Computed values

Ta4NbC5 (R-3m) | r2SCAN+rVV10 | density of states within about 0.2 eV of the Fermi level 0.334 states/eV per atom
Fe2 Ni3 Pt3 (P4mm), under uniaxial strain of -2% in the [001] direction | PBEsol | density of states within about 0.2 eV of the Fermi level 0.891 states/eV per atom | spin polarisation near the Fermi level -53.46 % | largest spin moment on one atom 3.057 μB | energy relative to the unstrained cell 3.052 meV/atom
VMo3N4 (P-3m1), +2% biaxial strain in the (0001) plane, other dimensions held | r2SCAN | density of states within about 0.2 eV of the Fermi level 0.427 states/eV per atom | energy relative to the unstrained cell 18.48 meV/atom | mean in-plane stress, positive in tension 14.92 GPa
Hf2 N4 Ta1 Zr1 (R-3m), in the unit cell of ZrTaNb2N4 | PBEsol | density of states within about 0.2 eV of the Fermi level 0.337 states/eV per atom
Ag2 Cu4 Ga1 Sn1 (Amm2), biaxially strained by +2% in the (010) plane, cell otherwise fixed | r2SCAN | density of states within about 0.2 eV of the Fermi level 0.264 states/eV per atom | energy relative to the unstrained cell 8.681 meV/atom | mean in-plane stress, positive in tension 4.430 GPa
NiCuAl3 (P3m1) | BLYP | density of states within about 0.2 eV of the Fermi level 0.203 states/eV per atom
TaS2 (R-3m) | LDA | density of states within about 0.2 eV of the Fermi level 0.464 states/eV per atom | mean Fermi velocity 5.545 10⁵ m/s | Drude plasma energy (mean over directions) 4.716 eV | Drude plasma energy (in the basal plane) 5.639 eV | Drude plasma energy (along c) 1.768 eV | resistivity times mean free path, ρλ (mean over directions) 13.40 10⁻¹⁶ Ω m²; vs observed: TaS2 (P63/mmc): plasma energy = 2.98 eV (roughly, in the basal plane, from the integrated optical conductivity, on a single crystal), plasma energy = 2.98 eV (single crystal, in the basal plane, in-plane reflectivity)
Co4 Fe1 Ni3 (P3m1), [11-20]–[1-100] shear strain: +5.4% | PBEsol | density of states within about 0.2 eV of the Fermi level 1.055 states/eV per atom | spin polarisation near the Fermi level -66.69 % | largest spin moment on one atom 2.383 μB | energy relative to the unstrained cell 5.627 meV/atom | shear stress 2.792 GPa